{"formula": "Hf₂Zr₃B₁₀ (hafnium zirconium boride)", "sg": "P6/mmm", "case": "(0001) facet", "xc": "r2SCAN", "surface energy [J/m²]": 3.98}
{"formula": "SiO(SeO₃)", "sg": "P2₁", "case": "(001) facet", "xc": "r2SCAN+rVV10", "surface energy [J/m²]": 0.31}
{"formula": "NaHoSe2", "sg": "R-3m", "case": "carriers: electrons", "xc": "a thermal average over PBEsol's bands (fitted to HSE06's)", "electrons' conductivity mass on HSE06's bands [mₑ]": 0.478}
{"formula": "Ta₈CN₇", "sg": "Fm3̄m", "xc": "r2SCAN, with independent particles", "film's extinction coefficient k at 248 nm": 1.10, "film's refractive index n at 248 nm": 1.83}
{"formula": "ScNbB₄ (scandium niobium boride)", "sg": "Immm", "case": "(112) facet", "xc": "r2SCAN", "work function [eV]": 4.14}
{"formula": "TlAgS (thallium silver sulfide)", "sg": "Pnma", "xc": "r2SCAN", "magnetic moment [μB per atom]": 0.00}
{"formula": "Sn(NH₃)ICl", "sg": "P1", "case": "start: r²SCAN", "xc": "G₀W₀@r2SCAN", "least direct gap by G0W0 from r2SCAN [eV]": 4.44, "excess of the least direct gap over the band gap by G0W0 from r2SCAN [eV]": 0.00}
{"formula": "CaAs₂O₆", "sg": "P3̄1m", "xc": "r2SCAN+rVV10", "shear modulus [GPa]": 75, "Young's modulus [GPa]": 190}
{"formula": "Hf-Zr-Ru compound HfZrRu₂", "sg": "Fm3̄m", "case": "(331) facet", "xc": "r2SCAN", "work function [eV]": 3.76}
{"formula": "nickel stannate(0001) slab", "sg": "R3̄", "xc": "r2SCAN+rVV10", "ionization energy [eV]": 5.63}
{"formula": "calcium-ferrite-type CaGa₂O₄", "sg": "Pnma", "xc": "PBE0", "formation energy [eV per atom]": -2.30}
{"formula": "Sr₃Be₄Si₄B₄O₂₁", "sg": "P2₁", "xc": "r2SCAN", "volume [Å³ per atom]": 9.8}
{"formula": "ReB (rhenium boride)", "sg": "P6̄m2", "xc": "r2SCAN", "volume [Å³ per atom]": 10.6}
{"formula": "phosphorus oxynitride", "sg": "Cc", "experiment": "PON (alloy, I-42d): formation enthalpy -371.7 kJ/mol (298 K, high-temperature solution calorimetry in sodium molybdate melt)", "xc": "r2SCAN", "formation energy [eV per atom]": -1.28}
{"formula": "BaCoTeO6", "sg": "P312", "xc": "r2SCAN+U", "volume [Å³ per atom]": 14.4}
{"formula": "magnesium tin nitride", "sg": "P2₁/c", "xc": "HSE06", "formation energy [eV per atom]": -0.31}